{"formula": "IrOs2SbTe5", "sg": "Pnma, No. 62", "xc": "r2SCAN", "modulus of elasticity in shear [GPa]": 74, "Young's modulus of elasticity [GPa]": 184}
{"formula": "TiO(NO3)2", "sg": "P2_1/m, No. 11", "xc": "r2SCAN+rVV10", "mass density [g/cm3]": 2.60, "energy above the convex hull of competing phases [meV atom⁻¹]": 20, "crystal binding energy relative to isolated atoms [eV per atom]": 4.62}
{"formula": "Ba3YRuO6", "sg": "R-3c", "xc": "r2SCAN", "incompressibility [GPa]": 108}
{"formula": "CeN", "sg": "P6_3mc, No. 186", "xc": "HSE06", "calculated direct band gap [eV]": 1.35}
{"formula": "ordered MnCo2Ge0.5Si0.5", "sg": "Amm2, No. 38", "xc": "phonons alone in PBEsol, with the spins held in order, at 300 K", "phonon-limited electron mean free path at 300 K [nm]": 10.9, "electron-phonon resistivity ρ_e-ph at T = 300 K [micro-ohm cm]": 16.38}
{"formula": "Ti2O3", "sg": "Pbcn", "case": "bands: r2scan, kelvin: 600", "xc": "r2SCAN+DMFT on the frontier bands at 600 K, paramagnetic", "screened local moment along a single axis in paramagnetic frontier-band DMFT [μ_B]": 1}
{"formula": "BiCu2O2(PO4)", "sg": "Pnma, No. 62", "xc": "HSE06", "average volume per atom [Å3/atom]": 12.0, "experiment": "volume 11.86 Å³/atom (diffraction)"}
{"formula": "Be2SiO4", "sg": "Pmn2_1, No. 31", "xc": "Boltzmann equation in r2SCAN", "wave-like tunneling fraction of the lattice thermal conductivity at 300 K from the Boltzmann transport equation with r2SCAN [%]": 0.43, "lattice thermal conductivity anisotropy ratio κ_max/κ_min at 300 K (BTE, r2SCAN)": 1.50, "r2SCAN phonon thermal conductivity κ_ph in the direction of poorest heat conduction at 300 K [W m-1 K-1]": 57.9, "average frequency-normalised phonon linewidth at 300 K (Boltzmann transport, r2SCAN) [%]": 0.39, "directionally averaged lattice thermal conductivity κ_L at 300 K from the r2SCAN phonon BTE [W m-1 K-1]": 71.81}
{"formula": "Lu3MgCu4Sn4", "sg": "P-43m, No. 215", "xc": "r2SCAN", "intrinsic resistivity at 300 K [micro-ohm cm]": 27.7}
{"formula": "ordered Na3Sr0.5Ca0.5Fe2P3O12", "sg": "R-3, No. 148", "xc": "HSE06, on the structure from r2SCAN+U", "high-frequency dielectric constant": 2.70}
{"formula": "Zr5TiN6", "sg": "P-3m1, No. 164", "case": "compare: mixture", "xc": "PBEsol against the same mixture relaxed again", "PBEsol decomposition energy ΔE_decomp (compound minus competing-phase mixture) [meV atom⁻¹]": 27}
{"formula": "SiO2", "sg": "I-42d, No. 122", "xc": "r2SCAN", "frequency of the lowest-lying optical mode [cm⁻¹]": 144, "width of the negative-permittivity region between 770 and 1250 cm⁻¹ [cm⁻¹]": 146}